DFT results

We ran r²SCAN on luzonite (AsCu3S4) (remark: may be too low, without LO-TO splitting) and found that its phonon cut-off frequency ν_max is 350 cm^-1.
We ran r2SCAN+U+rVV10 on O1-NiO2 (space group P-3m1) and found that its phonon cut-off frequency ν_max is 704 cm^-1, its frequency of the uppermost LO branch as q → 0 is 698 cm^-1, its phonon band centre is 481 cm^-1, its Debye temperature from the mean phonon frequency is 923 K, its largest frequency gap in the phonon band structure is 0 cm^-1 and its ZPVE is 89.5 meV atom⁻¹.
We ran r²SCAN on FeAs4 (space group C2/m) (remark: may be too low, without LO-TO splitting) and found that its phonon cut-off frequency ν_max is 346 cm^-1.
We ran r²SCAN on BaGa2Sb2O7 (space group R32) and found that its phonon cut-off frequency ν_max is 921 cm^-1, its frequency of the uppermost LO branch as q → 0 is 921 cm^-1, its phonon band centre is 323 cm^-1, its Debye temperature from the mean phonon frequency is 620 K, its largest frequency gap in the phonon band structure is 192 cm^-1 and its ZPVE is 60.1 meV atom⁻¹.
We ran r²SCAN on Cu3O4P (space group P-3m1) and found that its phonon cut-off frequency ν_max is 1084 cm^-1, its frequency of the uppermost LO branch as q → 0 is 1084 cm^-1, its phonon band centre is 364 cm^-1, its Debye temperature from the mean phonon frequency is 699 K, its largest frequency gap in the phonon band structure is 361 cm^-1 and its ZPVE is 67.8 meV atom⁻¹.
When Au3Ba3O (space group C2/m) is calculated with r²SCAN, the phonon cut-off frequency ν_max is 355 cm^-1.
When BiIn2S4 (space group P4/nnc) is calculated with r2SCAN+rVV10, the phonon cut-off frequency ν_max is 355 cm^-1, the phonon band centre is 179 cm^-1, the Debye temperature from the mean phonon frequency is 343 K, the largest frequency gap in the phonon band structure is 35 cm^-1, the ZPVE is 33.3 meV atom⁻¹ and the constant-volume specific heat (Cv, 298 K) is 0.285 J/(g K).
We ran r²SCAN on N8Si5Sr2 (space group Pmn21) and found that its phonon cut-off frequency ν_max is 1182 cm^-1, its frequency of the uppermost LO branch as q → 0 is 1182 cm^-1, its phonon band centre is 526 cm^-1, its Debye temperature from the mean phonon frequency is 1009 K, its largest frequency gap in the phonon band structure is 7 cm^-1 and its ZPVE is 97.8 meV atom⁻¹.
We ran r²SCAN on CaHfO3 (space group R-3) and found that its phonon cut-off frequency ν_max is 686 cm^-1, its frequency of the uppermost LO branch as q → 0 is 686 cm^-1, its phonon band centre is 336 cm^-1, its Debye temperature from the mean phonon frequency is 645 K, its largest frequency gap in the phonon band structure is 7 cm^-1 and its ZPVE is 62.6 meV atom⁻¹.
When NiO4ScZn (space group C2/c) is calculated with r2SCAN+U, the phonon cut-off frequency ν_max is 660 cm^-1, the phonon band centre is 362 cm^-1, the Debye temperature from the mean phonon frequency is 695 K, the largest frequency gap in the phonon band structure is 0 cm^-1, the ZPVE is 67.3 meV atom⁻¹ and the constant-volume specific heat (Cv, 298 K) is 0.572 J/(g K).
When Ba2Bi2Zn (space group Ibam) is calculated with r2SCAN+rVV10, the phonon cut-off frequency ν_max is 161 cm^-1, the phonon band centre is 83 cm^-1, the Debye temperature from the mean phonon frequency is 159 K, the largest frequency gap in the phonon band structure is 14 cm^-1, the ZPVE is 15.5 meV atom⁻¹ and the constant-volume specific heat (Cv, 298 K) is 0.162 J/(g K).
When KO6SV (space group P212121) is calculated with r²SCAN, the phonon cut-off frequency ν_max is 1296 cm^-1, the frequency of the uppermost LO branch as q → 0 is 1296 cm^-1, the phonon band centre is 452 cm^-1, the Debye temperature from the mean phonon frequency is 867 K, the largest frequency gap in the phonon band structure is 96 cm^-1 and the ZPVE is 84.0 meV atom⁻¹.
We ran r²SCAN on NdBO3 (space group Pnma) and found that its phonon cut-off frequency ν_max is 1412 cm^-1, its frequency of the uppermost LO branch as q → 0 is 1412 cm^-1, its phonon band centre is 498 cm^-1, its Debye temperature from the mean phonon frequency is 955 K, its largest frequency gap in the phonon band structure is 293 cm^-1 and its ZPVE is 92.6 meV atom⁻¹.
We ran r²SCAN on SmZn12 (space group I4/mmm) and found that its phonon cut-off frequency ν_max is 277 cm^-1, its phonon band centre is 133 cm^-1, its Debye temperature from the mean phonon frequency is 256 K, its largest frequency gap in the phonon band structure is 0 cm^-1, its ZPVE is 24.8 meV atom⁻¹ and its constant-volume specific heat (Cv, 298 K) is 0.334 J/(g K).
We ran r²SCAN on Ag2O4SiZn (space group Pc) and found that its phonon cut-off frequency ν_max is 956 cm^-1, its frequency of the uppermost LO branch as q → 0 is 956 cm^-1, its phonon band centre is 345 cm^-1, its Debye temperature from the mean phonon frequency is 661 K, its largest frequency gap in the phonon band structure is 293 cm^-1 and its ZPVE is 64.1 meV atom⁻¹.
Experiment gives B12Zr (Fm-3m) a Debye temperature of 970 K (cubic dodecaboride (UB12 type), single crystal, 0 K, calorimetric, relaxation calorimetry). We ran r²SCAN on B12Zr (space group Fm-3m) and found that its phonon cut-off frequency ν_max is 1104 cm^-1, its phonon band centre is 639 cm^-1, its Debye temperature from the mean phonon frequency is 1225 K, its largest frequency gap in the phonon band structure is 54 cm^-1, its ZPVE is 118.8 meV atom⁻¹ and its constant-volume specific heat (Cv, 298 K) is 0.740 J/(g K).
We ran r²SCAN on HgMg3S4 (space group P-43m) and found that its phonon cut-off frequency ν_max is 406 cm^-1, its frequency of the uppermost LO branch as q → 0 is 406 cm^-1, its phonon band centre is 223 cm^-1, its Debye temperature from the mean phonon frequency is 428 K, its largest frequency gap in the phonon band structure is 19 cm^-1 and its ZPVE is 41.5 meV atom⁻¹.
We ran r²SCAN on B5F3O7Sr (space group Cmc21) and found that its phonon cut-off frequency ν_max is 1510 cm^-1, its frequency of the uppermost LO branch as q → 0 is 1492 cm^-1, its phonon band centre is 617 cm^-1, its Debye temperature from the mean phonon frequency is 1184 K, its largest frequency gap in the phonon band structure is 77 cm^-1 and its ZPVE is 114.7 meV atom⁻¹.
When Co2NiS4 (space group Fd-3m) is calculated with r²SCAN, the phonon cut-off frequency ν_max is 415 cm^-1, the phonon band centre is 265 cm^-1, the Debye temperature from the mean phonon frequency is 508 K, the largest frequency gap in the phonon band structure is 14 cm^-1, the ZPVE is 49.2 meV atom⁻¹ and the constant-volume specific heat (Cv, 298 K) is 0.496 J/(g K).
We ran r²SCAN on FeLaN2 (space group P3121) and found that its phonon cut-off frequency ν_max is 707 cm^-1, its frequency of the uppermost LO branch as q → 0 is 706 cm^-1, its phonon band centre is 314 cm^-1, its Debye temperature from the mean phonon frequency is 603 K, its largest frequency gap in the phonon band structure is 187 cm^-1 and its ZPVE is 58.5 meV atom⁻¹.
When Cu2MnSe2SnTe2 (space group C2) is calculated with r2SCAN+rVV10 (remark: may be too low, without LO-TO splitting), the phonon cut-off frequency ν_max is 234 cm^-1.
We ran r²SCAN on Lu(CH3ON)2(HCO2)3 (space group C2) and found that its phonon cut-off frequency ν_max is 3555 cm^-1, its frequency of the uppermost LO branch as q → 0 is 3555 cm^-1, its phonon band centre is 994 cm^-1, its Debye temperature from the mean phonon frequency is 1906 K, its largest frequency gap in the phonon band structure is 1225 cm^-1 and its ZPVE is 184.8 meV atom⁻¹.
When H3Tb (space group P-3c1) is calculated with r²SCAN (remark: has imaginary modes; may be too low, without LO-TO splitting), the phonon cut-off frequency ν_max is 1419 cm^-1.
We ran r²SCAN on PtSi2 (space group Pnnm) and found that its phonon cut-off frequency ν_max is 454 cm^-1, its phonon band centre is 239 cm^-1, its Debye temperature from the mean phonon frequency is 458 K, its largest frequency gap in the phonon band structure is 21 cm^-1, its ZPVE is 44.4 meV atom⁻¹ and its constant-volume specific heat (Cv, 298 K) is 0.262 J/(g K).